Compound; Space group; System; Theory; Result; experimental value
Sr12O11; P4/mmm; (001) slab, different surface termination; r²SCAN+rVV10; surface energy 0.7 J/m²; -
PdAl3; Pnma; -; r²SCAN; volume 16 Å³ per atom; -
CrB-type NdPt; -; (010) slab; r²SCAN; surface energy 1.0 J/m²; -
HO–Si–CH2–Si–F dimers; -; -; Quantum ESPRESSO (PBE, equivalent core); right-atom Si 2p core level shift 1.39 eV; -
1T-SiS2; P-3m1; Va_{Si}⁰ center, Si-rich growth conditions; r²SCAN; E_f 4.1 eV; -
TiC on 2.1 nm HfO2 and 0.5 nm SiO2, oxygen plane with 3 N, contact plane with 3 Hf and 1 Si; -; -; our DFT code (LDA); "VT -0.163 V; log₁₀ Jg -2.04 A/cm²; channel charge per unit area 15.9 10¹²/cm²; effective work function (EWF) 4.04 eV; work of separation W_sep 7.12 J/m²"; -
BaSrCu4Se4; Pmn21; -; r²SCAN+rVV10; volume 21 Å³ per atom; -
LaGa2; I41/amd; -; r²SCAN; net magnetization 0.0 μB per atom; -
UGa2; P6/mmm; -; r²SCAN; net magnetization 0.0 μB per atom; saturation moment per atom = 1.023 μB (4.2 K, saturation magnetization along the easy a axis)
Cs2SnO3; Cmcm; (110) slab; vdW-DF-cx; ionization potential (IP) 3.3 eV; -
CsNdTi2O6; P4/mmm; -; PBEsol; "surface energy weighted by Wulff facet area fractions 0.44 J/m²; fraction of the Wulff shape covered by the predominant {hkl} family 46 %; Wulff shape flatness 2.75; elongation of the Wulff polyhedron 1; E_form (5 nm NP) -2.979 eV/atom"; -
KCl3; Pnnm; -; r²SCAN; r2SCAN electronic dielectric constant 3.01; -
AlB; R-3m; -; r²SCAN; net magnetization 0.0 μB per atom; -
PbZr3Si4O16; Cm; -; G0W0@r²SCAN; one-shot GW band gap 4.15 eV; -
CsRbSc2O4; P2/m; -; r²SCAN+rVV10; E_form -2.9 eV/atom; -
La2OsRhGe2; P-4m2; -; r²SCAN; net magnetization 0.0 μB per atom; -